Simulation summary

Formula	Symmetry	Case	Method	Computed smallest direct gap [eV]	observed
c-boron nitride	-	+1% (001) biaxial strain	PBE0	10.99	BN (hexagonal (layered), P63/mmc): smallest direct gap = 6.42 eV (film, 300 K, photocurrent excitation spectroscopy)
tetragonal ordered PbS0.8Se0.2	#139	-	HSE	0.505	-
cubic cadmium pyrovanadate	#227	-	TPSS	1.828	-
Ga3AlN4	P-43m	+0.8% biaxial strain in the (001) plane	HSE06@PBE	3.536	Ga3AlN4 (alloy, P63mc): band gap = 3.95 eV (film, 106 nm, 300 K, spectroscopic ellipsometry)
cubic ordered BeSe0.75S0.25	#215	-	HSE06@PBE	3.454	-
orthorhombic Ti2LuCsO6	#38	at p = 6 GPa	HSE	4.283	-
trigonal Mo2S2SeTe	#156	+2% strain along the [0001] axis, no transverse cell relaxation	GGA-PBEsol	0.521	-
HfZrS4	P21/c	-	r²SCAN	0.709	-